Formula	Symmetry	Case	Functional	Average volume per atom [A^3/atom]	experimental value
rock-salt ZrN	Fm-3m	-	RPBE	12.3	volume 11.99 Å³/atom (diffraction)
orthorhombic SnTi$_{3}$	-	-	MACE-MPA-0 (machine-learned potential)	17.9	-
Cr$_{5}$Te$_{8}$ (chromium telluride)	No. 164	at a pressure of 2 GPa	LDA	22.5	-
chalcopyrite zinc tin phosphide	No. 122	-	r2SCAN	22.6	-
wurtzite zinc(II) oxide	No. 186	-	PBEsol	11.9	volume 11.90 Å³/atom (293 K, diffraction)
PdAuGe2	Pmn21	-	PET-OMat-S (machine-learned potential)	18.0	-
titanium orthosilicate	No. 65	-	PET-OMat-S (machine-learned potential)	9.4	-
Sc$_{4}$In$_{3}$YN$_{8}$ (scandium indium yttrium nitride)	No. 6	-	MACE-MPA-0 (machine-learned potential)	12.5	-
Na$_{2}$SeO	No. 187	at a pressure of 2.5 GPa	BLYP	18.9	-
cubic LiAgZn2	Fm-3m, #225	-	PBE	14.9	-
potassium lutetium sulfide	No. 166	ε$_{biax}$ = +3% in the (10$\bar{1}$0) plane	r2SCAN	25.8	unstrained KLuS2 (R-3m): volume 24.61 Å³/atom (301 K, diffraction)
intermetallic Ag$_{2}$Cu$_{2}$Al$_{3}$	No. 107	ε$_{biax}$ = +0.5% in the (001) plane	r2SCAN	14.6	-
MoWSe$_{2}$Te$_{2}$	No. 187	ε$_{biax}$ = +1% in the (0001) plane	r2SCAN+D3(BJ)	23.2	-
VAlS$_{3}$ (vanadium aluminum sulfide)	No. 155	-	PBEsol+U	17.4	-
TiW$_{2}$HfSi$_{4}$ (titanium tungsten hafnium silicide)	No. 25	-	LDA	15.0	-
Hf$_{8}$O$_{13}$ (hafnium oxide)	No. 148	ε$_{biax}$ = +0.8% in the (10$\bar{1}$0) plane	PET-MAD-S 1.6+D3(BJ) (machine-learned potential)	14.1	-
Li2Pd3SSe8	R-3m	-	MACE-MPA-0 (machine-learned potential)	22.1	-
TiHfSrBaO$_{6}$	No. 25	ε$_{biax}$ = -3% in the (001) plane	LDA	12.4	-
monoclinic GaInAl2N4	P2/m	-	LDA	9.6	-
Li3Au	Fm-3m	-	revTPSS	15.3	volume 15.64 Å³/atom (diffraction)
Zn$_{2}$STe	No. 156	ε$_{biax}$ = -1.5% in the (11$\bar{2}$0) plane	Stillinger-Weber (force field)	23.9	-
WTaGe2Si2	P4mm	-	MACE-MPA-0 (machine-learned potential)	14.9	-
HgZnSe2	P3m1	P3m1 order with 25% unlike pairs	PET-MAD-S 1.6 (machine-learned potential)	26.1	-
rutile titania	No. 136	-	PBE+U	10.7	volume 10.39 Å³/atom (diffraction)